titanium oxide TiO$_{2}$, (001) slab, ~9 Å thick, outermost O replaced by Se; DFT (LDA); work function: 5.49 eV
FeSb2 [Pnnm], (001) surface, 7.8 Å film; DFT-r2SCAN (remark: doubtful); work function: 4.38 eV
(11-20)-oriented Zr$_{2}$CN surface [R-3m], 6.5 Å slab; DFT-PBEsol; work function: 3.18 eV
(0 1 0)-oriented intermetallic VMo$_{4}$ surface [Fmmm], 4.4 Å slab; vdW-DF-cx; work function: 4.29 eV
(1 1 1)-oriented L12 MgAg$_{3}$ surface, 4.8 Å slab; DFT-PBE (remark: doubtful: the k-mesh, or the interpolation on it, may be too coarse); work function: 4.25 eV
platinum palladium silicide PtPdSi$_{2}$ [Pmn2$_{1}$], (1 0 0) face, 5.3 Å slab; DFT-PBE; work function: 4.67 eV
silver antimonide Ag$_{3}$Sb [Pmmn], (1 0 0) face, 9.8 Å slab; r2SCAN+D4; work function: 4.41 eV
(1 1 1)-oriented bcc Tl surface, 5.7 Å slab; RPBE; work function: 3.47 eV; vs experimental value: Tl (β, Im-3m): work function 3.78 eV (polycrystal, 533 K, photoemission)
intermetallic CuAuSn, (001) slab, ~13 Å thick, outermost Sn replaced by Sb; DFT-PBEsol; work function: 4.70 eV
(1 0 0)-oriented intermetallic MoReNi$_{4}$ surface [C2/m], 3.8 Å slab; DFT-PBE; work function: 5.13 eV
graphite (C) [P63/mmc], sheet, 2 layers; r2SCAN+rVV10 (remark: doubtful); work function: 4.32 eV; vs experimental value: C (P63/mmc): work function 4.8 eV (film, 7 layers, Kelvin probe force microscopy in ultra-high vacuum)
(0 1 0)-oriented NbTa$_{5}$C$_{3}$N$_{3}$ surface [Amm2], 13.6 Å slab; DFT (LDA); work function: 4.77 eV